DFT results

When hcp Mg is calculated with MEAM (force field), the ΘD (elastic) is 383.4 K. In the lab, it shows a Debye temperature of 318 K (hexagonal).

When Si4GeSn3 (P2) is calculated with GFN1-xTB (tight binding), the ΘD (elastic) is 255.3 K.

We ran PET-OMat-S (machine-learned potential) on Si₆GeSn₅ (Cm) and found that its ΘD (elastic) is 283.5 K.

We ran DFT-PBEsol on Heusler Co₂MnGa and found that its ΘD (elastic) is 486.0 K. Experimentally, it has a Debye temperature of 360 K (L21 full Heusler, single crystal, calorimetric, specific heat).